Task: estimate the DFT (LDA) result for MgHg3S4 (R3m, #160) (+4.5% equibiaxial strain in (11-20)).
Answer: mean atomic volume 25.0 A^3/atom

Q: What does r2SCAN+D3(BJ) give for CO2 (P42/mnm) (started as P42/mnm) (remark: doubtful: two programs disagree under rVV10)?
A: The mean atomic volume is 14.0 A^3/atom.
In the lab, CO2 (Pa-3) shows a volume of 14.82 Å³/atom (150 K, diffraction).

Task: estimate the DFT-PBEsol result for RbAg2TlSe2 (C2/m, #12).
Answer: mean atomic volume 26.9 A^3/atom

Task: estimate the DFT-PBEsol result for Ti8Cr (I4/mmm).
Answer: mean atomic volume 15.9 A^3/atom

Task: estimate the PET-OMat-S+D3(BJ) (machine-learned potential) result for NaBaHgSb (F-43m, #216).
Answer: mean atomic volume 31.5 A^3/atom

Q: What does MS-PBEl give for Ru3Al4 (R-3m, #166)?
A: The mean atomic volume is 14.8 A^3/atom.

Q: What does PET-OMat-S (machine-learned potential) give for Hf4MnCu (P4/mmm, #123) ([100] axis strained uniaxially by -0.5%)?
A: The mean atomic volume is 18.2 A^3/atom.

Task: estimate the DFT-PBEsol result for MnPt7 (Cmmm).
Answer: mean atomic volume 14.8 A^3/atom

Task: estimate the HSE06+D3 result for C12H12Se4 (C2/m, #12) (external pressure of 4.5 GPa).
Answer: mean atomic volume 9.8 A^3/atom

Task: estimate the DFT (r2SCAN) result for Ti3WCN2 (Imm2, #44).
Answer: mean atomic volume 11.0 A^3/atom

Task: estimate the DFT (r2SCAN) result for Fe4ZnGa3 (R-3m, #166).
Answer: mean atomic volume 13.0 A^3/atom

Q: What does vdW-DF2 give for KGa6 (Pm-3m, #221)?
A: The mean atomic volume is 36.2 A^3/atom.